First-principles data

Sc₃InN₄ in R3̄m, rhombohedral, +1.5% uniaxial strain along [1-100] / AM05 / strain energy E_s 2.726 meV per atom / σ (uniaxial, tension positive) 5.195 GPa
Pr2NiTiO6 in Fm-3m, at 4 GPa / GGA-PBEsol / a-axis length 7.599 Å / volumetric mass density 7.333 g/cc / mean nearest-neighbour (NN) spacing 2.055 Å / minimum first-shell coordination distance d_min of Ni 1.897 Å / longest Ni–neighbour distance in the first coordination sphere 1.897 Å / ΔV/V -1.948 %
PtCu₅ in Cmmm, orthorhombic, -2% uniaxial strain along [001] / PET-OMAD-S (machine-learned potential) / strain energy E_s 1.194 meV per atom / σ (uniaxial, tension positive) -1.516 GPa
NiHfF6 in Fm-3m / DFT-LDA (remark: doubtful: it includes the strain energy of another functional's geometry) / ΔH_f -3.16 eV per atom
MoV₃O₈ in C2/m, monoclinic, +1.5% biaxial strain in the (001) plane, other dimensions held / GGA-PBEsol / density of states within about 0.4 eV of the Fermi energy 0.604 states/eV per atom / spin polarisation in the vicinity of the Fermi level 46.17 % / maximum atom-resolved spin moment 0.965 μ_B / strain energy E_s 6.493 meV per atom / ⟨σ_∥⟩ (tension positive) 6.870 GPa
TaIrO₄ in Pmn2₁, orthorhombic / DFT-LDA (remark: doubtful: it includes the strain energy of another functional's geometry) / ΔH_f -2.27 eV per atom
GaSb in P4/nmm, tetragonal / r²SCAN (remark: doubtful: it includes the strain energy of another functional's geometry) / ΔH_f 0.27 eV per atom; vs measured: GaSb (zincblende, F-43m): formation enthalpy -44 kJ/mol, or -0.228 eV/atom (298 K)
α-Ti in P6₃/mmc, hexagonal / GGA-PBE / atomic volume 17.4 Å^3/atom; vs measured: volume 17.64 Å³/atom (diffraction)
Zr₂W₃N₅ in R3̄m, rhombohedral, at 20 GPa / GGA-PBEsol / atomic volume 10.1 Å^3/atom
Ti2W3 in Fmmm, -0.75% biaxial strain in the (010) plane / r²SCAN / a-axis length 3.149 Å / lattice constant b 4.541 Å / c-axis length 22.17 Å / volumetric mass density 13.56 g/cc / mean nearest-neighbour (NN) spacing 2.706 Å / minimum first-shell coordination distance d_min of W 2.689 Å
Pb₂CuCdO₄ in P4/mmm, tetragonal, at 6 GPa / LDA+U / density of states within about 0.2 eV of the Fermi energy 0.102 states/eV per atom
Zn₂GaAl₃O₈ in Cm, monoclinic, -1.5% biaxial strain in the (010) plane / DFT-LDA / atomic volume 9.7 Å^3/atom
CaOsO₃ in I4/mcm, tetragonal / GGA-PBE / density of states within about 0.2 eV of the Fermi energy 0.572 states/eV per atom
Pb2FeNb6O18 in R3 / r²SCAN / maximum atom-resolved spin moment 3.580 μ_B
high quartz (SiO₂), +0.5% uniaxial strain along [1-100] / GGA-PBE / theoretical E_g^dir 5.755 eV; vs measured: unstrained SiO2 (P42/mnm): optical gap 8.75 eV (single crystal, 290 K, optical absorption threshold)
Co₆Pd in C2/m, monoclinic, -2% biaxial strain in the (100) plane / GGA-PBEsol / density of states within about 0.2 eV of the Fermi energy 1.061 states/eV per atom / spin polarisation in the vicinity of the Fermi level -70.67 % / maximum atom-resolved spin moment 1.676 μ_B / ⟨σ_∥⟩ (tension positive) -6.631 GPa